Computed values

Y2CoNi4Ge3 (P-4m2) was studied in PBEsol+DMFT, where its largest long-lived d-shell local moment in the paramagnetic state equals 1.341 μB and its largest unscreened (instantaneous) d-shell local moment equals 1.754 μB.

The (110) surface plane of FeNi3P2 (C2/c) (d_slab = 13.5 Å) was studied in DFT-LDA (remark: doubtful: it includes the strain energy of another functional's geometry), where its γ_surf equals 1.8 J/m^2.

A neutral Te-site vacancy (next to 3 Cu and 1 Ta) in Cu6TaVTe8 (P-4m2) (32-atom supercell) was studied in PBEsol0, where its calculated largest energy gap near the Fermi level equals 1.976 eV and its calculated energy separation between the highest filled and lowest empty states equals 1.976 eV.

A neutral Se-site vacancy (site 7 of 10) in Zr2TiSn2Se10 (P3m1) (pure-element reservoirs, 45-atom supercell) was studied in MACE-MPA-0+D3(BJ) (machine-learned potential), where its E_form equals 1.3 eV.

Within HSE06 hybrid DFT, the (100) surface plane of Cu8In (I4/mmm) (d_slab = 11.6 Å) is found to have a density of electronic states g(E) within roughly 0.2 eV on either side of the Fermi level of 0.269 states/eV per atom.

A neutral Cu interstitial in LaY2Cu2Al7 (C2/m) (36-atom cell) was studied in r2SCAN meta-GGA, where its maximum host-atom displacement equals 1.055 Å.

The (10-10) surface of CuAuO2 (P63/mmc) (7.7 Å film) was studied in optPBE-vdW, where its density of electronic states g(E) within roughly 0.2 eV on either side of the Fermi level equals 0.541 states/eV per atom and its maximum site-projected spin moment equals 0.000 μB.

PdAgZn2 (Fm-3m) was studied in TM (remark: doubtful: it includes the strain energy of another functional's geometry), where its formation enthalpy equals -0.3 eV per atom.

The (11-20) surface of In3AlP4 (R-3m) (3.8 Å film) was studied in HSE06 hybrid DFT, where its calculated Eg (direct) equals 0.505 eV. When In3AlP4 (alloy, P63mc) is measured, the band gap is 2.05 eV (nanostructure, 300 K, cathodoluminescence).

Within BEEF-vdW, TiCoCu2 (Fmmm) is found to have a V/N of 12 Å³/atom.

Within DFT (PBEsol), the (10-11) surface plane of Mn3Ga4 (R-3m) (d_slab = 7.1 Å) is found to have a total magnetic moment per atom of 1.1 μB per atom.

The (100) surface plane of BaZn2Si2 (I4/mmm) (d_slab = 6.7 Å) was studied in HSE06 hybrid DFT (remark: doubtful: it includes the strain energy of another functional's geometry), where its γ_surf equals 0.9 J/m^2.

Within MS1, cesium manganese bromide (P6_3/mmc) (remark: not the ground state) is found to have a total magnetic moment per atom of 1.0 μB per atom.

Within r2SCAN meta-GGA, Pd2PtAl (P4/mmm) is found to have a V/N of 15 Å³/atom.

The (10-10) surface plane of AgMnSe2 (P-3m1) (d_slab = 13.0 Å) was studied in r2SCAN+rVV10, where its density of electronic states g(E) within roughly 0.2 eV on either side of the Fermi level equals 0.351 states/eV per atom, its spin polarization near EF equals 99.57 % and its maximum site-projected spin moment equals 4.163 μB.

Within DFT (PBEsol), the (010) surface plane of Y2PdCuAl4 (Amm2) (d_slab = 4.2 Å) is found to have an E_vac − EF of 3.9 eV.